crystal	space group	case	functional	remark	result	measured
cubic BaZrO3	Pm-3m, No. 221	-	r²SCAN	-	average volume per atom 14.9 Å³/atom	volume 14.73 Å³/atom (diffraction)
cadmium indium gallium oxide (Cd2In3GaO8)	R-3m, No. 166	-	r²SCAN	-	average volume per atom 13.2 Å³/atom	-
Cd3SnTe4	I-42m	-	PET-OMat-S (machine-learned potential)	doubtful: the cell is unstable against strain in DFT	single-crystal elastic constant C44 6.17 GPa; Voigt-Reuss-Hill Poisson ratio ν_VRH 0.404; v_L (polycrystal) 2.813 km/s; speed of sound (shear waves, polycrystal) 1.130 km/s; θ_D from the mean sound velocity 112.3 K	-
lithium yttrium lutetium arsenide (Li6YLuAs4)	C2/m, No. 12	+3% isotropic strain within the (100) plane	GGA-PBEsol	-	elastic strain energy 13.07 meV atom⁻¹; average in-plane stress (tensile positive) 3.965 GPa	-
yttrium gallium germanide (Y2GaGe)	Amm2, No. 38	-	HSE	-	theoretical band gap 0.00 eV	-
Au4 Ba2 In1 Mg1 Zn4	C2/m, No. 12	-	HSE	-	electronic density of states near the Fermi level (within about 0.4 eV) 0.369 states/eV per atom	-
Hf1 S2 Se4 Ti2	P3m1, No. 156	same cell size and shape as HfSn2S2Se4	SCAN+rVV10	-	theoretical band gap 0.29 eV	-
beryllium cadmium telluride (Be4CdTe5)	I-4m2, No. 119	-	TM	-	electron band mass 0.39 m_0	-
GaSc4N5	I4/m	-	SevenNet-l3i5 (machine-learned potential)	-	single-crystal elastic constant C44 135.6 GPa; Voigt-Reuss-Hill Poisson ratio ν_VRH 0.252; v_L (polycrystal) 8.825 km/s; speed of sound (shear waves, polycrystal) 5.081 km/s; θ_D from the mean sound velocity 749.2 K	-
intermetallic BaCuZnAl	R3m, No. 160	-	MS2	-	average volume per atom 23.7 Å³/atom	-
Mg4 Pb1 Se1 Te4	I4/mmm, No. 139	-	GGA-PBEsol	-	average volume per atom 26.3 Å³/atom	-
MgCuInTe3	Cm	-	GW (G0W0@HSE06)	-	theoretical band gap 1.49 eV	-
CH4	I-43m	at 1 GPa	DD-r2SCANH	-	theoretical minimum direct band gap 12.70 eV	-
rubidium magnesium cadmium fluoride (Rb2MgCdF6)	Fm-3m, No. 225	+2.25% isotropic strain within the (001) plane	HSE	-	theoretical band gap 7.20 eV	-
Cs2 O2 S2 W1	C2/c, No. 15	-2.25% isotropic strain within the (001) plane	r²SCAN	-	elastic strain energy 3.115 meV atom⁻¹; average in-plane stress (tensile positive) -0.801 GPa	-
gallium telluride (Ga2Te3)	I4_1md, No. 109	+0.75% isotropic strain within the (001) plane	rev-vdW-DF2	-	theoretical minimum direct band gap 1.168 eV	-
francium rubidium tantalum oxide (FrRb2TaO4)	I-42m, No. 121	-	r²SCAN	doubtful	hole effective mass (harmonic mean over directions) 6.346 m_0	-
strontium copper germanide (Sr2CuGe)	R3m, No. 160	-	GGA-PBEsol	doubtful	bare c-axis plasma frequency ω_p,c 0.770 eV; c-axis resistivity–mean free path product 139.7 10⁻¹⁶ Ω m²	-
Ag6 Au2 Se3 Te1	R3, No. 146	-	r²SCAN	-	average volume per atom 23.1 Å³/atom	-
zirconium tungsten aluminum carbide (ZrWAlC)	P-3m1, No. 164	-	DFT-LDA	-	electronic density of states near the Fermi level (within about 0.2 eV) 0.357 states/eV per atom	-
intermetallic RhIn2	Fm-3m, No. 225	-	HSE	-	single-crystal elastic constant C44 31.56 GPa; Voigt-Reuss-Hill Poisson ratio ν_VRH 0.362; v_L (polycrystal) 4.111 km/s; speed of sound (shear waves, polycrystal) 1.909 km/s; θ_D from the mean sound velocity 232.0 K	-
cesium calcium phosphide (CsCaP)	P4/nmm, No. 129	at p = 8 GPa	DFT-LDA	-	theoretical band gap 1.02 eV	-
titanium zinc indium carbide (Ti4ZnInC2)	P-6m2, No. 187	-	r²SCAN	-	formation energy -0.73 eV atom⁻¹	-
Au1 Br1 Cl1	P2_1/m, No. 11	-	HSE06+D3(BJ)	-	lowest zone-center optical phonon frequency (negative if imaginary) 16.40 cm-1	-